With HSE06, we obtain for NiAs-type AlP (P63/mmc) a calculated band gap of 0.00 eV. As measured, AlP (F-43m) has a band gap of 2.45 eV (300 K, indirect absorption edge).
Calculations on ordered HgS0.2Se0.2Te0.6 (No. 160) (-0.8% equibiaxial strain in (0001)) with r2SCAN yield a calculated band gap of 0.00 eV.
With MACE-MPA-0 (machine-learned potential), we obtain for Bi2Ge2S7 (No. 12) a Hill shear modulus of 8.64 GPa, an aggregate Young's modulus Y (VRH) of 23.47 GPa, a Poisson's ratio (Voigt–Reuss–Hill average) of 0.359, a polycrystalline longitudinal sound velocity of 3.011 km s⁻¹, a transverse acoustic velocity v_T in polycrystalline form of 1.413 km s⁻¹ and a Debye temperature from elastic constants of 156.9 K.
With rev-vdW-DF2, we obtain for AlPSiS (No. 156) an elastic constant C13 of 12.42 GPa, an elastic constant C33 of 32.08 GPa, an elastic constant C44 of 8.84 GPa and a Poisson's ratio (Voigt–Reuss–Hill average) of 0.243.